DFT results

| compound | space group | system | theory | remark | result | lab value |
|---|---|---|---|---|---|---|
| Ir<sub>3</sub>CaB<sub>2</sub> | P6/mmm | - | the RPA on a reaction (on r²SCAN's orbitals, with some energies from r²SCAN) | from its rivals | energy released by reactive uptake of N<sub>2</sub> in the random-phase approximation 3.01 eV per molecule | - |
| Fe<sub>8</sub>MnHf<sub>3</sub> | R3m | - | r2SCAN meta-GGA | - | shear modulus μ 93 GPa; elastic modulus 233 GPa | - |
| SnMgCu<sub>2</sub>Te<sub>4</sub> | I-4 | - | r²SCAN+rVV10 | - | compression modulus 50 GPa | - |
| As4Se4 | P21/c | - | HSE06+D3 | - | theoretical smallest valence-to-conduction band separation at the same k-point 1.90 eV; density ρ 5.23 g/cm^3; E<sub>hull</sub> (compound itself excluded from the hull) 14 meV atom⁻¹ | density 4.811 g/cm³ (monoclinic) |
| strontium orthoplumbate | Pbam | - | r²SCAN, at 300 K with vibrations | - | V(300 K) from r2SCAN with phonon contributions 15.89 Å3/atom | volume 15.47 Å³/atom (diffraction) |
| SrNiN | Pnma | - | r2SCAN meta-GGA | the magnetic order is undecided | total magnetic moment per atom 0.11 μB/atom | - |
| tantalum pentoxide | Pnma | start: HSE06 | derived from G0W0@HSE06 | - | G0W0 correction to the HSE06 band gap 1.04 eV | - |
| Ta<sub>3</sub>SiC | Cmcm | - | r2SCAN meta-GGA | - | shear modulus μ 134 GPa; elastic modulus 343 GPa | - |
| Fe6Ga2N | P4/mmm | - | r2SCAN meta-GGA | - | density ρ 7.80 g/cm^3; E<sub>hull</sub> (compound itself excluded from the hull) 99 meV atom⁻¹; energy of cohesion 4.38 eV atom⁻¹; electronic DOS g(E<sub>F</sub>) 0.33 per eV per atom | - |
| CoTeO<sub>4</sub> | P2<sub>1</sub>/c | - | HSE06 hybrid DFT | - | site magnetic moment (max.) 2.63 Bohr magnetons; magnetization 0.00 T; energy by which FM order is favored over the best competing order -10 meV per magnetic atom | - |
| FeBaF<sub>4</sub> | Cmc2<sub>1</sub> | - | r²SCAN+U | - | total magnetic moment per atom 0.00 μB/atom | - |
| half-Heusler YPdSb | F-43m | - | the relaxation of a second structure type (r²SCAN) | - | change in DFT band gap on transformation to the ZrBeSi-type structure -0.29 eV; volume difference of the ZrBeSi-type polymorph relative to the original structure -3.5 % | - |
| Mg2SnGeN4 | I-42m | - | r2SCAN meta-GGA | - | compression modulus 152 GPa | - |
| rock-salt PbTe | Fm-3m | - | r²SCAN+rVV10 | - | shear modulus μ 27.5 GPa; elastic modulus 68.6 GPa | shear modulus 23.1 GPa, Young's modulus 56 GPa (cubic, 293 K, polycrystal average from single-crystal data) |
| VSnLiO<sub>4</sub> | Imma | - | r²SCAN+U+rVV10 | - | mean atomic volume 11.4 Å3/atom | - |
| MoScSi | Pnma | - | r2SCAN meta-GGA | - | ΔE<sub>f</sub> -0.66 eV atom⁻¹ | - |
| Be<sub>4</sub>RuTa | F-43m | - | MS2 | - | mean atomic volume 10.1 Å3/atom | - |
| TiPN<sub>3</sub> | C2/c | - | r2SCAN meta-GGA | - | shear modulus μ 142 GPa; elastic modulus 354 GPa | - |
| TaRu7 | P-6m2 | - | r2SCAN meta-GGA | - | shear modulus μ 162.4 GPa; elastic modulus 415 GPa | - |
| Co<sub>2</sub>KSe<sub>3</sub> | P2<sub>1</sub>/m | - | r2SCAN meta-GGA | - | ΔE<sub>f</sub> -0.58 eV atom⁻¹ | - |
| Al<sub>3</sub>YGe<sub>3</sub> | R-3 | - | r2SCAN meta-GGA | - | mean atomic volume 21.9 Å3/atom | - |
| gallium vanadate | P2/c | (111) slab | r2SCAN meta-GGA | - | E<sub>surf</sub> 0.67 J/m^2 | - |
| AlCoFe<sub>6</sub> | P4/mmm | - | r2SCAN meta-GGA | - | site magnetic moment (max.) 2.81 Bohr magnetons; magnetization 2.15 T; magnitude of the spin polarization at the Fermi level 22 %; energy by which FM order is favored over the best competing order 202 meV per magnetic atom | - |
| ErAlO3 | Pnma | - | a photovoltaic cell's simulation (drift-diffusion, with HSE06's gap and AMSET on r²SCAN's bands) | - | optical-to-electrical conversion efficiency under 450 nm laser irradiation 0.00 % | - |